DFT results

Within r²SCAN, NaCaAlIrO$_6$ (P4/n) is found to have a calculated band gap of 0.05 eV.

Within r²SCAN+rVV10, Y$_3$(C$_6$N$_9$)(CN$_2$)$_3$ (C2/m) is found to have a net magnetic moment of 0.00 μB per atom.

Within r²SCAN+U, Mn$_3$FeRuW$_3$O$_{16}$ (C2) (remark: the magnetic order is undecided) is found to have a net magnetic moment of 0.71 μB per atom.

Within r²SCAN, a (103) slab of SrCu$_2$O$_2$ (I4$_1$/amd) is found to have a surface energy of 0.91 J/m².

MnAlSi (I4mm) was studied in r²SCAN (remark: the magnetic order is undecided), where its net magnetic moment equals 0.00 μB per atom.

Within r²SCAN+U, CaCr$_2$O$_4$ (C2/m) is found to have a net magnetic moment of 0.00 μB per atom.

Within r²SCAN, MnPdPt (P4/mmm) is found to have a net magnetic moment of 0.00 μB per atom.

Experimentally, Mn2O3 (Ia-3) has a volume of 10.43 Å³/atom (diffraction). Within r²SCAN+U, Mn2O3 (C2/c) is found to have a volume of 14.2 Å³ per atom.

AgCuO (Cmme) was studied in r²SCAN, where its calculated least direct gap equals 0.61 eV.

Within r²SCAN, Mn$_3$Co$_4$Ga$_5$ (P2/m) is found to have a density of 8.11 g/cm³, an energy above competing phases of 53 meV/atom, a cohesive energy of 3.75 eV/atom and a states at Fermi level of 0.38 per eV per atom.

Within r²SCAN, Nb$_5$Si$_2$ (Cmmm) is found to have a volume of 16.9 Å³ per atom.

CoRhBi$_2$ (P$\bar{3}$m1) was studied in OFR2, where its volume equals 19.4 Å³ per atom.